First-principles data

r2SCAN predicts that Al4Pt3CoNb4 in Pm, #6 has a unit-cell edge length a of 6.585 angstrom, a b lattice parameter of 3.768 angstrom, a cell length c of 7.473 angstrom, a mass density of 10.06 g/cc, an average nearest-neighbor distance ⟨d_NN⟩ of 2.513 angstrom and a β (conventional cell) of 90.61 deg.

r2SCAN gives Mg2Cu3SbO6 in R-3c a unit-cell edge length a of 5.341 angstrom, a cell length c of 34.46 angstrom, a mass density of 5.349 g/cc, an average nearest-neighbor distance ⟨d_NN⟩ of 1.898 angstrom, a shortest bond length from Cu to its first coordination sphere of 1.846 angstrom and a longest Cu–X distance (X = first-shell neighbor) of 1.846 angstrom. In the lab, Mg2Cu3SbO6 (R-3c) shows a = 5.344, c = 34.327 Å.

r2SCAN gives Bi3SbO2S4 in Cm, #8 (under 1.5 GPa) a unit-cell edge length a of 10.90 angstrom, a b lattice parameter of 4.005 angstrom, a cell length c of 10.59 angstrom, a mass density of 6.739 g/cc, an average nearest-neighbor distance ⟨d_NN⟩ of 2.397 angstrom and a shortest bond length from O to its first coordination sphere of 2.168 angstrom.

r2SCAN gives Bi3RuFe2O9 in C2/m a unit-cell edge length a of 5.658 angstrom, a b lattice parameter of 5.627 angstrom, a cell length c of 11.95 angstrom, a mass density of 8.595 g/cc, an average nearest-neighbor distance ⟨d_NN⟩ of 2.028 angstrom and a β (conventional cell) of 92.23 deg.

HSE06 gives ScY3O6 in R-3, #148 a unit-cell edge length a of 9.421 angstrom, a cell length c of 10.96 angstrom, a mass density of 4.823 g/cc, an average nearest-neighbor distance ⟨d_NN⟩ of 2.150 angstrom, a shortest bond length from O to its first coordination sphere of 2.103 angstrom and a longest O–X distance (X = first-shell neighbor) of 2.332 angstrom.

HSE06+D3 gives C26H18Se2 in P-1, #2 a unit-cell edge length a of 9.881 angstrom, a b lattice parameter of 10.52 angstrom, a cell length c of 11.35 angstrom, a mass density of 1.640 g/cc, an average nearest-neighbor distance ⟨d_NN⟩ of 1.172 angstrom and a shortest bond length from H to its first coordination sphere of 1.081 angstrom. Experiment gives it a = 10.598, b = 11.575, c = 9.947 Å (single crystal, 292.2 K, single-crystal X-ray diffraction, on the paper's own axes).

r2SCAN predicts that TaW2ZrC4 in C2/m, #12 (remark: doubtful: the cell's symmetry or starting geometry may have kept it from a lower structure) has a unit-cell edge length a of 10.45 angstrom, a b lattice parameter of 3.155 angstrom, a cell length c of 5.492 angstrom, an average nearest-neighbor distance ⟨d_NN⟩ of 2.202 angstrom and a β (conventional cell) of 100.1 deg.

r2SCAN predicts that Sc2Pd3Ag in P4mm (-2% biaxial strain in the (001) plane) has a unit-cell edge length a of 3.348 angstrom, a cell length c of 9.110 angstrom, a mass density of 8.407 g/cc, an average nearest-neighbor distance ⟨d_NN⟩ of 2.761 angstrom, a shortest bond length from Pd to its first coordination sphere of 2.706 angstrom and a longest Pd–X distance (X = first-shell neighbor) of 3.348 angstrom.

PBEsol gives nickel(II) oxide (NiO) in R-3m, #166 (uniaxial strain ε = +1.5% along [1-100]) a unit-cell edge length a of 2.953 angstrom, a cell length c of 7.040 angstrom, a mass density of 7.070 g/cc, an average nearest-neighbor distance ⟨d_NN⟩ of 2.059 angstrom, a shortest bond length from Ni to its first coordination sphere of 2.059 angstrom and a longest Ni–X distance (X = first-shell neighbor) of 2.070 angstrom. In the lab, unstrained NiO (NaCl type, rhombohedrally distorted, R-3m) shows a = 4.18 Å. In the lab, unstrained NiO (trigonal, R-3m) shows a density of 6.79 g/cm³ (296 K, X-ray density).

PBEsol predicts that CoFe2 in P-3m1, #164 ((0001) biaxial strain, ε = -2.4%) has a unit-cell edge length a of 3.859 angstrom, a cell length c of 2.476 angstrom, a mass density of 8.869 g/cc, an average nearest-neighbor distance ⟨d_NN⟩ of 2.375 angstrom, a shortest bond length from Co to its first coordination sphere of 2.375 angstrom and a longest Co–X distance (X = first-shell neighbor) of 2.476 angstrom.

r2SCAN+D3(BJ) gives C10H2Cl2O2S2 in P21/c, #14 (under 2 GPa) a unit-cell edge length a of 3.592 angstrom, a b lattice parameter of 19.24 angstrom, a cell length c of 13.06 angstrom, a mass density of 2.136 g/cc, an average nearest-neighbor distance ⟨d_NN⟩ of 1.349 angstrom and a shortest bond length from H to its first coordination sphere of 1.075 angstrom. When C10H2Cl2O2S2 (P21/c) is measured, a = 3.851, b = 19.822, c = 13.742 Å (single crystal, 100 K, single-crystal X-ray diffraction, on the paper's own axes).

HSE06+D3 predicts that C5H13Cl3N2Zn in P21, #4 (under 6 GPa) has a unit-cell edge length a of 6.205 angstrom, a b lattice parameter of 7.517 angstrom, a cell length c of 9.274 angstrom, a mass density of 2.162 g/cc, an average nearest-neighbor distance ⟨d_NN⟩ of 1.236 angstrom and a shortest bond length from N to its first coordination sphere of 1.020 angstrom. Measurements on C5H13Cl3N2Zn (P21) find a = 7.038, b = 8.117, c = 9.754 Å (293 K, X-ray diffraction, on the paper's own axes).

PBEsol gives Mn4CaBaAs4 in Pm, #6 ((001) biaxial strain, ε = -1%) a unit-cell edge length a of 6.819 angstrom, a b lattice parameter of 3.717 angstrom, a cell length c of 7.370 angstrom, a mass density of 6.218 g/cc, an average nearest-neighbor distance ⟨d_NN⟩ of 2.530 angstrom and a shortest bond length from Ca to its first coordination sphere of 3.010 angstrom.

PBEsol gives AlIn5P2As4 in P4mm, #99 (uniaxial strain ε = +2% along [110]) a unit-cell edge length a of 3.945 angstrom, a cell length c of 16.59 angstrom, a mass density of 6.196 g/cc, an average nearest-neighbor distance ⟨d_NN⟩ of 2.679 angstrom, a shortest bond length from Al to its first coordination sphere of 2.538 angstrom and a longest Al–X distance (X = first-shell neighbor) of 2.822 angstrom.

r2SCAN gives AlCo8NbTi2 in Fmmm, #69 ((001) biaxial strain, ε = +2%) a unit-cell edge length a of 7.039 angstrom, a b lattice parameter of 7.462 angstrom, a cell length c of 21.76 angstrom, a mass density of 7.985 g/cc, an average nearest-neighbor distance ⟨d_NN⟩ of 2.482 angstrom and a shortest bond length from Nb to its first coordination sphere of 2.449 angstrom.

HSE06 gives In2YRbCl6 in R3, #146 a unit-cell edge length a of 7.871 angstrom, a cell length c of 20.00 angstrom, a mass density of 2.864 g/cc and an average nearest-neighbor distance ⟨d_NN⟩ of 2.806 angstrom.